Calculated properties

Within GW (G0W0@LDA), h-BN (space group P63/mmc) (started as P63/mmc) is found to have a calculated minimum direct energy gap of 4.990 eV. In the lab, BN (hexagonal (layered), P63/mmc) shows a smallest direct gap of 6.42 eV (film, 300 K, photocurrent excitation spectroscopy).
Within PET-OMat-S (machine-learned potential), rhombohedral RuCoSi4 (space group R-3m) is found to have a C44 of 67.81 GPa, a ν (Hill average) of 0.371, a longitudinal sound speed in the polycrystalline material of 6.379 km/s, a transverse sound velocity vt of the polycrystalline aggregate of 2.888 km/s and a θD from the mean sound velocity of 401.7 K.